{"formula": "SnCs2Br4Cl2", "sg": "I4/mmm", "xc": "PET-OMat-S (machine-learned potential)", "compression modulus [GPa]": 8}
{"formula": "Na4BrCl3", "sg": "Pm-3m", "xc": "PET-OMAD-S (machine-learned potential)", "compression modulus [GPa]": 24}
{"formula": "TaVC2", "sg": "P-6m2", "xc": "DFT (r2SCAN)", "compression modulus [GPa]": 257}
{"formula": "fcc La", "sg": "Fm-3m", "xc": "DFT (PBE)", "compression modulus [GPa]": 25, "observed": "bulk modulus 24.8 GPa (fcc)"}
{"formula": "W2MoTa", "sg": "P4/mmm", "xc": "MACE-MPA-0 (machine-learned potential)", "compression modulus [GPa]": 332}
{"formula": "AlGaP2", "sg": "P-4m2", "xc": "DFT (PBEsol)", "compression modulus [GPa]": 86}
{"formula": "ZnMgSe2", "sg": "R-3m", "case": "-1% biaxial strain parallel to (0001)", "xc": "DFT (PBEsol)", "compression modulus [GPa]": 77}
{"formula": "diamond cubic tin", "case": "+1.5% biaxial strain parallel to (001)", "xc": "DFT (PBEsol)", "compression modulus [GPa]": 39, "observed": "unstrained Sn (diamond cubic (alpha), Fd-3m): bulk modulus 43 GPa"}
{"formula": "GaAl3Sb4", "sg": "P-43m", "xc": "PET-OMAD-S (machine-learned potential)", "compression modulus [GPa]": 47}
{"formula": "fcc vanadium dihydride", "xc": "PET-OMAD-S (machine-learned potential)", "compression modulus [GPa]": 167}
{"formula": "AuBaAs", "sg": "P63/mmc", "xc": "PET-OMAD-S (machine-learned potential)", "compression modulus [GPa]": 57}
{"formula": "TiZrHf2N4", "sg": "I4/mmm", "xc": "DFT (PBEsol)", "compression modulus [GPa]": 280}
{"formula": "IrPd", "sg": "P4/mmm", "xc": "PET-OMAD-S (machine-learned potential)", "compression modulus [GPa]": 277}
{"formula": "zinc-blende GaAs", "sg": "F-43m", "xc": "DFT (PBEsol)", "compression modulus [GPa]": 70, "observed": "bulk modulus 75.3 GPa (293 K)"}
{"formula": "zinc silicon nitride", "sg": "R-3m", "xc": "DFT (PBEsol)", "compression modulus [GPa]": 253}
{"formula": "calcium iodide", "sg": "Pnnm", "xc": "DFT (PBEsol)", "compression modulus [GPa]": 18}